Calculated properties

| Crystal | Symmetry | Case | Theory | Remark | Result | lab value |
|---|---|---|---|---|---|---|
| orthorhombic Pb3Ge5 | No. 38 | +0.75% equibiaxial strain in (010) | r2SCAN | - | density of states within about 0.2 eV of the Fermi level 0.177 states/eV per atom; energy relative to the unstrained cell 0.902 meV/atom; mean in-plane stress, positive in tension 0.616 GPa | - |
| tetragonal RhSn2 | No. 140 | same cell size and shape as CoSn2 | r2SCAN | - | resistivity at 300 K 10.4 μΩ cm | - |
| tetragonal YGaO2Te | No. 99 | - | SevenNet-0 (machine-learned potential) | - | lowest optical phonon at the zone centre (negative if imaginary) 68.60 cm⁻¹ | - |
| rhombohedral InAl4NAs4 | No. 160 | same cell size and shape as InGa4NAs4 | HSE06 | - | calculated band gap 0.47 eV | - |
| LaAg3Zn2 | P6/mmm | on the lattice of LaPt3Zn2 | PBEsol | - | resistivity times mean free path, ρλ (along c) 7.479 10⁻¹⁶ Ω m² | - |
| cubic Mn6Zn2CN | No. 225 | - | LDA | - | formation energy -0.18 eV/atom | - |
| trigonal silicon(IV) sulfide | No. 154 | pressure: 3 GPa | r²SCAN+D3(BJ)-ATM | without LO-TO splitting | highest zone-center phonon 565 cm-1 | SiS2 (bulk chain structure of edge-sharing tetrahedra, Ibam) at ambient pressure: highest zone-centre phonon = 630 cm⁻¹ (Raman) |
| orthorhombic Ag2TiSeTe2 | No. 36 | - | PET-OMat-S (machine-learned potential) | - | bulk modulus 38 GPa | - |
| tetragonal LiAgAl2 | No. 123 | - | PET-OMat-S (machine-learned potential) | doubtful: the cell is unstable against strain in DFT | elastic constant C11 50.62 GPa; elastic constant C12 73.03 GPa; elastic constant C13 54.98 GPa; elastic constant C33 106.7 GPa; elastic constant C44 49.15 GPa | - |
| monoclinic CsRbK2I4 | No. 10 | pressure: 1 GPa | r2SCAN | without LO-TO splitting | highest zone-center phonon 128 cm-1 | - |
| orthorhombic Sr2OI2 | No. 72 | +2% equibiaxial strain in (100) | HSEsol+SOC | - | calculated smallest direct gap 3.992 eV | - |
| orthorhombic Ta3NbV4Al4 | No. 25 | - | BEEF-vdW | - | volume 15.6 Å³/atom | - |
| rhombohedral Bi2AsS | No. 166 | - | LDA | - | density of states within about 0.2 eV of the Fermi level 0.460 states/eV per atom; mean Fermi velocity 9.132 10⁵ m/s | - |
| hexagonal NaZnP | No. 194 | - | r2SCAN | - | calculated smallest direct gap 1.694 eV | - |
| hexagonal TiNi2Si | No. 194 | - | r²SCAN-L | - | volume 12.5 Å³/atom | - |
| cubic HfRh3B | No. 221 | - | MACE-MPA-0 (machine-learned potential) | - | formation energy -0.80 eV/atom | - |